DFT results

Calculations on Li2In2SiS6 [No. 9] with r2SCAN+D4 yield a length of lattice vector a of 12.111 Å, a lattice parameter b of 7.008 Å, a unit-cell parameter c of 12.091 Å and an angle β between lattice vectors a and c of 110.21 degrees. Measurements on it find a = 12.074, b = 7.022, c = 12.08 Å (single crystal, 296 K, single-crystal diffraction, on the paper's own axes).
Calculations on C15 HfV2 [No. 227] with vdW-DF3-opt2 yield a length of lattice vector a of 7.245 Å. As measured, it has a = 7.4 Å (C15 Laves, 298 K).
With DFT-PBEsol, we obtain for defect chalcopyrite ZnGa2Se4 a length of lattice vector a of 5.505 Å and a unit-cell parameter c of 10.864 Å. Experimentally, ZnGa2Se4 (I-4) has a = 5.496, c = 10.99 Å (defect chalcopyrite, 298 K, structure assignment uncertain).
With rev-vdW-DF2, we obtain for AuTeI [No. 14] a length of lattice vector a of 7.190 Å, a lattice parameter b of 7.672 Å, a unit-cell parameter c of 7.404 Å and an angle β between lattice vectors a and c of 105.64 degrees. As measured, AuTeI (P21/c) has a = 7.313, b = 7.624, c = 7.255 Å (crystal structure determination, on the paper's own axes).
With RPBE, we obtain for Fe7C3 [No. 62] a length of lattice vector a of 4.552 Å, a lattice parameter b of 6.909 Å and a unit-cell parameter c of 11.825 Å. Experiment gives it a = 4.537, b = 6.892, c = 11.913 Å (diffraction, on the paper's own axes).
Calculations on Co3Sn2S2 [R-3m] with DFT-r2SCAN yield a length of lattice vector a of 5.360 Å and a unit-cell parameter c of 13.020 Å. Experimentally, it has a = 5.37 Å (rhombohedral).
Calculations on α-Al2O3 [R-3c] with DFT-PBEsol yield a length of lattice vector a of 4.774 Å and a unit-cell parameter c of 13.014 Å. In experiments on it, a = 4.763 Å (sapphire).
With PBE+D3, we obtain for Ru2VGe [Fm-3m] a length of lattice vector a of 5.962 Å.
With HSE06+D3, we obtain for AlB2-type ScB2 a length of lattice vector a of 3.103 Å and a unit-cell parameter c of 3.466 Å. Experiment gives it a = 3.148 Å (AlB2 type, X-ray powder diffraction).
With vdW-DF-cx, we obtain for spinel CdSc2S4 a length of lattice vector a of 10.697 Å. Experiment gives it a = 10.726 Å (experimental value from ICSD).
Calculations on A15 Ti3Au with r2SCAN0 yield a length of lattice vector a of 5.075 Å. Experiment gives Ti3Au (Pm-3n) a = 5.096 Å (A15, X-ray diffraction).
With revPBE, we obtain for sylvanite AgAuTe4 a length of lattice vector a of 9.156 Å, a lattice parameter b of 4.751 Å, a unit-cell parameter c of 10.333 Å and an angle β between lattice vectors a and c of 123.69 degrees. Measurements on it find b = 4.478 Å (X-ray structure refinement, on the paper's own axes).
Calculations on alpha-Co2Si with PBE0 yield a length of lattice vector a of 4.843 Å, a lattice parameter b of 3.816 Å and a unit-cell parameter c of 7.061 Å. In experiments on it, a = 4.918, b = 3.738, c = 7.109 Å (diffraction, on the paper's own axes).
Calculations on chalcopyrite AgGaSe2 [I-42d] with vdW-DF3-opt2 yield a length of lattice vector a of 5.987 Å and a unit-cell parameter c of 11.169 Å. Measurements on it find a = 5.985, c = 10.9 Å (chalcopyrite, 298 K).
Calculations on CoTiO3 [No. 148] with rVV10 yield a length of lattice vector a of 5.096 Å and a unit-cell parameter c of 13.991 Å. Experiment gives it a = 5.066, c = 13.918 Å (ilmenite type, 298 K, X-ray diffraction).
With rev-vdW-DF2, we obtain for MoSi2-type Hf2Cu [I4/mmm] a length of lattice vector a of 3.157 Å and a unit-cell parameter c of 11.065 Å. In the lab, it shows a = 3.17, c = 11.133 Å (X-ray powder diffraction).